Formula & Symmetry & Method & Result & observed \\
\hline
roquesite (copper indium sulfide) & - & BLYP & lattice parameter a 5.699 angstrom; unit-cell edge length c 11.470 angstrom & a = 5.51, c = 11.05 Å (roquesite) \\
full-Heusler Ni$_2$HfSn & Fm$\bar{3}$m & r²SCAN+rVV10 & lattice parameter a 6.205 angstrom & a = 6.24 Å (diffraction) \\
GaBr3 & P21/c & MS2 & lattice parameter a 9.123 angstrom; b-axis length 5.933 angstrom; unit-cell edge length c 11.401 angstrom; unit-cell angle β 108.09 ° & - \\
InCl3 & C2/m & PBE+D3 & lattice parameter a 6.466 angstrom; b-axis length 11.183 angstrom; unit-cell edge length c 6.351 angstrom; unit-cell angle β 109.39 ° & a = 6.415, b = 11.09, c = 6.292 Å (229.99 K, X-ray diffraction, on the paper's own axes) \\
Ba$_5$In$_4$Te$_4$S$_7$ & Imm2 & B3LYP & lattice parameter a 4.461 angstrom; b-axis length 40.475 angstrom; unit-cell edge length c 7.593 angstrom & a = 4.376, b = 39.11, c = 7.345 Å (293 K, diffraction, on the paper's own axes) \\
beta-K3AlF6 & I4/m & DFT-LDA & lattice parameter a 12.937 angstrom; unit-cell edge length c 8.390 angstrom & - \\
L21 Ni$_2$ZrSn & - & optB88-vdW & lattice parameter a 6.307 angstrom & a = 6.266 Å (diffraction) \\
yellow-phase cesium tin triiodide & - & B3LYP & lattice parameter a 11.448 angstrom; b-axis length 4.901 angstrom; unit-cell edge length c 18.129 angstrom & a = 10.35, b = 4.763, c = 17.684 Å (300 K, diffraction, on the paper's own axes) \\
GdIr$_2$ & Fd$\bar{3}$m & AM05 & lattice parameter a 7.501 angstrom & a = 7.55 Å (C15 Cu2Mg type) \\
titanium trisulfide & P2$_1$/m & r2SCAN meta-GGA & lattice parameter a 5.040 angstrom; b-axis length 3.419 angstrom; unit-cell edge length c 9.060 angstrom; unit-cell angle β 97.61 ° & a = 4.973, b = 3.405, c = 8.815 Å (powder XRD at room temperature, on the paper's own axes) \\
LiFePO4 & Pnma & r2SCAN meta-GGA & lattice parameter a 10.296 angstrom; b-axis length 5.992 angstrom; unit-cell edge length c 4.682 angstrom & a = 10.343, b = 6.018, c = 4.701 Å (olivine (triphylite), 300 K, Pnma setting, powder XRD, on the paper's own axes) \\
brownmillerite-type dicalcium ferrite & - & PBE+D3 & lattice parameter a 5.440 angstrom; b-axis length 14.713 angstrom; unit-cell edge length c 5.542 angstrom & a = 5.425, b = 14.784, c = 5.593 Å (300 K, diffraction, on the paper's own axes) \\